Computed values

monoclinic As3 Ba1 (C2/m) (+1% uniaxial strain parallel to [001]) was studied in r²SCAN, where its lattice constant a equals 10.20 Å, its lattice constant b equals 7.823 Å, its lattice constant c equals 6.160 Å, its density equals 5.333 g/cm³, its mean distance to the nearest neighbour equals 2.661 Å and its shortest distance from Ba to its first shell of neighbours equals 3.280 Å. In the lab, As3 Ba1 (C2/m) shows a = 10.162 Å (quoted crystal data, on the paper's own axes).

Within HSE06, Pb2Cd2SSe3 (Cm) (at 1.5 GPa) is found to have a lattice constant a of 13.65 Å, a lattice constant b of 4.123 Å, a lattice constant c of 7.149 Å, a density of 7.615 g/cm³, a mean distance to the nearest neighbour of 2.843 Å and a shortest distance from S to its first shell of neighbours of 2.766 Å.

Within HSE06, orthorhombic As1 P1 Sn1 Zn1 (I212121) (+2.4% uniaxial strain parallel to [100]) is found to have a lattice constant a of 5.892 Å, a lattice constant b of 5.734 Å, a lattice constant c of 11.48 Å, a density of 4.968 g/cm³, a mean distance to the nearest neighbour of 2.462 Å and a shortest distance from P to its first shell of neighbours of 2.413 Å.

Within r²SCAN, orthorhombic Ge1 O1 Sr3 (Pnma) (-1.2% uniaxial strain parallel to [010]) is found to have a lattice constant a of 7.178 Å, a lattice constant b of 10.00 Å, a lattice constant c of 7.164 Å, a density of 4.538 g/cm³, a mean distance to the nearest neighbour of 2.681 Å and a shortest distance from Sr to its first shell of neighbours of 2.540 Å. When Ge1 O1 Sr3 (Pnma) is measured, a = 7.133, b = 10.097, c = 7.145 Å (diffraction, on the paper's own axes).